{"compound": "hexagonal Na6SbBi", "space_group": "P-6m2", "system": "under uniaxial strain of -1% in the [0001] direction", "method": "PBEsol", "remark": "without LO-TO splitting", "highest zone-center phonon frequency [cm-1]": 204}
{"compound": "monoclinic MgZn2SeTe2", "space_group": "Cm", "method": "MACE-MPA-0 (machine-learned potential)", "remark": "without LO-TO splitting", "highest zone-center phonon frequency [cm-1]": 277}
{"compound": "HfTiS4", "space_group": "P2/m", "method": "PBE+D3(BJ)", "remark": "without LO-TO splitting", "highest zone-center phonon frequency [cm-1]": 347}
{"compound": "1T-TiSe2", "system": "ε_biax = -0.8% in the (0001) plane", "method": "rev-vdW-DF2", "remark": "without LO-TO splitting", "highest zone-center phonon frequency [cm-1]": 303}
{"compound": "rutile SnO2", "system": "under uniaxial strain of +1.5% in the [001] direction", "method": "PBEsol", "remark": "without LO-TO splitting", "highest zone-center phonon frequency [cm-1]": 730, "experimental value": "unstrained SnO2 (rutile, P42/mnm): highest zone-centre phonon 777 cm⁻¹ (single crystal, B2g mode)"}
{"compound": "tetragonal La2TiRuO6", "space_group": "P4/mmm", "method": "SevenNet-l3i5 (machine-learned potential)", "remark": "without LO-TO splitting", "highest zone-center phonon frequency [cm-1]": 713}
{"compound": "hexagonal MgCuO2", "space_group": "P-6m2", "method": "vdW-DF-cx", "remark": "without LO-TO splitting", "highest zone-center phonon frequency [cm-1]": 518}
{"compound": "hexagonal TaSiC2", "space_group": "P63mc", "method": "PET-MAD-S 1.6 (machine-learned potential)", "remark": "without LO-TO splitting", "highest zone-center phonon frequency [cm-1]": 776}
{"compound": "cubic Au3Bi", "space_group": "Fm-3m", "method": "r2SCAN", "remark": "without LO-TO splitting", "highest zone-center phonon frequency [cm-1]": 72}
{"compound": "IrO2", "system": "atomically thin sheet, in-plane εxx = εyy = +2%", "method": "r2SCAN", "remark": "without LO-TO splitting", "highest zone-center phonon frequency [cm-1]": 535}
{"compound": "orthorhombic GeSi2", "space_group": "Imm2", "system": "ε_biax = +1.6% in the (001) plane", "method": "GFN1-xTB (tight binding)", "remark": "without LO-TO splitting", "highest zone-center phonon frequency [cm-1]": 420}
{"compound": "rhombohedral Sb", "method": "SevenNet-0 (machine-learned potential)", "remark": "without LO-TO splitting", "highest zone-center phonon frequency [cm-1]": 136, "experimental value": "highest zone-centre phonon 149.2 cm⁻¹ (rhombohedral beta-phase (grey arsenic type), Raman spectroscopy)"}
{"compound": "NaNCO", "space_group": "R3m", "system": "+1.6% uniaxial strain along [0001]", "method": "PBE", "remark": "without LO-TO splitting", "highest zone-center phonon frequency [cm-1]": 2242}
{"compound": "cubic Ta2MoGa", "space_group": "Fm-3m", "system": "with the lattice vectors of Ta2MoHg", "method": "PET-MAD-S 1.6 (machine-learned potential)", "remark": "without LO-TO splitting", "highest zone-center phonon frequency [cm-1]": 175}
{"compound": "tetragonal SrTiO3", "space_group": "P4mm", "method": "PBEsol", "remark": "without LO-TO splitting", "highest zone-center phonon frequency [cm-1]": 547, "experimental value": "SrTiO3 (cubic perovskite, Pm-3m): highest zone-centre phonon 546 cm⁻¹ (earlier experimental reports)"}
{"compound": "trigonal YScInN3", "space_group": "P3m1", "method": "r2SCAN", "remark": "without LO-TO splitting", "highest zone-center phonon frequency [cm-1]": 604}